Calculated properties

| crystal | symmetry | system | method | remark | result | lab value |
|---|---|---|---|---|---|---|
| AlAg(100) slab | P2/m, no. 10 | film thickness 3.7 Å | DFT-PBE | - | calculated band gap 0.00 eV | - |
| HfO2 | Pca21 | - | MACE-MPA-0+D3(BJ) (machine-learned potential) | - | volume 11.1 Å³/atom | HfO2 (P21/c): volume = 11.53 Å³/atom (diffraction) |
| Ca | - | (110) film, about 14 Å thick, with Mg for the outermost Ca | DFT-PBEsol | - | mean distance to the nearest neighbour 3.431 Å; height between the outermost atoms 10.31 Å; distance from a replaced site to the nearest atom of the rest of the film 3.267 Å | - |
| Na5CuSb2 | R-3m | - | PBE+D3(BJ) | doubtful: the gap is so narrow that the bands may be inverted | hole mass (harmonic mean over directions) 0.392 m_e | - |
| Mo2Se2STe | - | freestanding sheet | DFT-r2SCAN | - | mean distance to the nearest neighbour 2.505 Å; height between the outermost atoms 3.880 Å; lattice constant a 3.344 Å; lattice constant b 11.52 Å; mean distance from S to its 3 nearest neighbours 2.410 Å; mean distance from Se to its 3 nearest neighbours 2.537 Å | - |
| GaAlIn3P5(010) slab | Cm, no. 8 | film thickness 4.0 Å | AM05 | - | ionization energy 5.43 eV | - |
| SrBaSi2N4 | Cmc21, no. 36 | - | GLLB-SC | - | mean electron effective mass 0.44 m_e | - |
| WC-type molybdenum phosphide(11-20) slab | - | film thickness 6.5 Å | DFT (LDA) | - | work function 4.84 eV | - |
| HfZrTi2O8 | Cmm2 | neutral O vacancy (site 4 of 4), 24-atom cell, from the pure elements | DFT-PBE | - | formation energy 5.67 eV | - |
| ordered Cd0.5Mg0.5Te | P3m1, no. 156 | Sb atom occupying a Te lattice site (next to 3 Cd and 1 Mg), 1-in-18 doping, with +1.6% equibiaxial strain parallel to (0001) | DFT-PBEsol | - | lattice constant a 4.649 Å; lattice constant c 7.364 Å; mean distance from the doped site to its 4 nearest neighbours 2.776 Å; change in volume per atom 0.034 % | - |
| Cs2SnF6 | P-3m1 | - | HSE06@PBE | - | calculated smallest direct gap 8.016 eV | - |
| TaSiC2 | P3m1 | V substituting for Ta (site 1 of 3), 16.7% V | DFT-PBE | - | density of states within about 0.4 eV of the Fermi level 0.327 states/eV per atom | - |
| Mg3SnGe2Si2N8 | P1 | - | DFT-PBE | doubtful | hole mass (harmonic mean over directions) 1.070 m_e | - |
| 1T-hafnium diselenide | P-3m1, no. 164 | freestanding sheet, 3L | HSE06@PBE | - | ionization energy 5.89 eV | - |
| Ni3IrSi4 | Pm, no. 6 | neutral Ir interstitial, 32-atom simulation cell, with respect to the elemental phases | PET-OMAD-S (machine-learned potential) | - | formation energy 2.11 eV | - |
| VTiO4(010) slab | Cmmm, no. 65 | film thickness 6.6 Å | DFT-PBE | - | surface energy 0.16 J/m2 | - |